Calculated properties

| Crystal | Space group | measured | Theory | Elastic shear modulus [GPa] | Tensile modulus [GPa] |
|---|---|---|---|---|---|
| TiV5ZnGa | Cmmm | - | r2SCAN meta-GGA | 74 | 187 |
| manganese iron boride (Mn3FeB16) | P2/m | - | r2SCAN meta-GGA | 252 | 582 |
| SbB2O2F5 | P1 | - | r2SCAN+rVV10 | 10 | 25 |
| barium hafnium nitride (BaHfN2) | P4/nmm | - | r2SCAN meta-GGA | 45 | 119 |
| TiCo2Pt intermetallic | Fm-3m | - | r2SCAN meta-GGA | 51 | 140 |
| Mn3FeRuW3O16 | C2 | - | r2SCAN+U | 68 | 179 |
| hafnium titanium manganese boride (Hf2Ti6MnB18) | R-3m | - | r2SCAN meta-GGA | 243 | 548 |
| NdRuSi2 | P21/m | - | r2SCAN meta-GGA | 67 | 172 |
| CaFe2(CO3)4 | P-1 | - | r2SCAN+U | 38 | 96 |
| α2-Ti3Al | - | shear modulus = 59 GPa, Young's modulus = 145 GPa (polycrystal, 298 K, stoichiometric binary) | r2SCAN meta-GGA | 65 | 165 |
| iron platinum oxide (Fe4Pt3O12) | P63/mmc | - | r2SCAN+U | 71 | 189 |
| manganese tungsten fluoride (Mn2WF7) | C2 | - | r2SCAN+U | 17 | 47 |
| zinc cobalt manganese oxide (ZnCoMn2O4) | I-42m | - | r2SCAN+U | 31 | 86 |
| LaIr2Al3 | Cmcm | - | r2SCAN meta-GGA | 52 | 138 |
| lanthanum platinum arsenide (La2PtAs2) | P63/mmc | - | r2SCAN meta-GGA | 41 | 107 |
| BeCN2 | I-4m2 | - | r2SCAN meta-GGA | 39 | 107 |
| Y4Mn3Co3Al2 intermetallic | C2/m | - | r2SCAN meta-GGA | 38 | 98 |
| La5Al12 intermetallic | C2/m | - | r2SCAN meta-GGA | 42 | 103 |
| AlMoO3 | P63/mmc | - | r2SCAN+U | 88 | 232 |
| gallium aluminum arsenide (Ga6AlAs7) | R3m | - | r2SCAN meta-GGA | 47 | 117 |
| iron vanadium germanide (Fe2VGe) | Fm-3m | - | r2SCAN meta-GGA | 104 | 262 |
| molybdenum nitride (MoN2) | P63/mmc | - | r2SCAN meta-GGA | 217 | 539 |
| iron cobalt palladium nitride (Fe5CoPd2N2) | I4/mmm | - | r2SCAN meta-GGA | 74 | 199 |
| molybdenum fluoride (MoF5) | C2/m | - | r2SCAN+U+rVV10 | 14 | 33 |